According to PBE0, orthorhombic RaSrDy<sub>4</sub>O<sub>8</sub> (Pmc2<sub>1</sub>, #26) (remark: 4f levels left out) has a computed band gap of 5.77 eV. According to r²SCAN, rhombohedral Sc<sub>2</sub>Fe<sub>3</sub>Al (R-3m, #166) has a ρ<sub>calc</sub> of 5.14 g/cm^3, a signed distance to the hull of all other phases (positive above) of 14 meV/atom, a cohesive energy per atom of 4.53 eV atom⁻¹ and a total DOS at the Fermi energy of 0.61 per eV per atom. According to r2SCAN+rVV10, the (10-1) surface of monoclinic ordered Hf<sub>0.5</sub>Zr<sub>0.5</sub>O<sub>2</sub> (P2<sub>1</sub>/c, #14) has a surface energy γ of 1.63 J/m². According to r²SCAN, monoclinic Fe<sub>13</sub>Co<sub>2</sub> (C2/m, #12) has a largest local moment of 2.86 μB, a spontaneous magnetization of 2.54 T, a magnitude of the spin polarisation P at the Fermi energy of 63 % and an E(lowest non-FM order) − E(FM) of 106 meV per magnetic atom. According to Boltzmann equation in r2SCAN+U, orthorhombic LaMnGaO<sub>5</sub> (Pbam, #55) has a wave-like tunneling fraction of the lattice thermal conductivity at 300 K from the Boltzmann transport equation with r2SCAN+U of 3.29 % and a mean relative phonon linewidth at 300 K (r2SCAN+U) of 1.3 %. According to r2SCAN+rVV10, orthorhombic SrLa<sub>3</sub>Te<sub>4</sub> (Cmmm, #65) has a width of the photon-energy interval showing hyperbolic behaviour of 0.00 eV, a CIELAB chroma C*<sub>ab</sub> of 23, a CIE L* of 42, an a* of 22, a b* of -6 and a minimum plasma energy over polarizations of 3.67 eV. According to Meep, on r2SCAN+U with the gap of HSE06, monoclinic V<sub>5</sub>O<sub>12</sub> (P2<sub>1</sub>/c, #14) has a 365 nm extinction ratio as a wire-grid polarizer of 2.1 dB and a wire-grid polarizer transmittance at 365 nm of 93 %. At the r²SCAN level, orthorhombic ordered Mg<sub>0.75</sub>Cd<sub>0.25</sub>S (Pmn2<sub>1</sub>, #31) (temperature: 300, grain: 20) shows a lattice contribution to the c-axis thermal conductivity at 300 K from Boltzmann transport theory at the r2SCAN level of 9.31 W/(m K). At the r2SCAN+U level, Pb2Ti4O9F2 (C2/m) shows a formation energy of -2.96 eV atom⁻¹. At the Boltzmann equation in r2SCAN level, tetragonal RuIn<sub>3</sub> (P4<sub>2</sub>/mnm, #136) shows a relative coherence contribution to the lattice thermal conductivity at 300 K (BTE, r2SCAN) of 5.38 %, a κ<sub>ph</sub> anisotropy (most conductive over least conductive direction) at T = 300 K in r2SCAN of 1.2, a lattice thermal conductivity along the least conductive direction at 300 K (r2SCAN) of 3.33 W/(m K), a mean fractional phonon linewidth ⟨Γ/ω⟩ at T = 300 K from r²SCAN of 1.2 % and a lattice thermal conductivity (κ<sub>xx</sub> + κ<sub>yy</sub> + κ<sub>zz</sub>)/3 at 300 K (r2SCAN, BTE) of 3.77 W/(m K). In the lab, it shows a thermal conductivity of 5.5 W/(m K) (300 K, less the electrons' part, lattice part). At the HSE level, cubic barium fluoride (Fm-3m, #225) shows a computed band gap of 8.76 eV. In experiments on BaF2 (Fm-3m), the band gap is 10.6 eV (probably a direct gap, at 298 K, by two-photon absorption). According to r2SCAN, from the optical spectrum, monoclinic PaZrTc<sub>2</sub> (P2<sub>1</sub>/m, #11) has a Drude plasma frequency of 2.98 eV.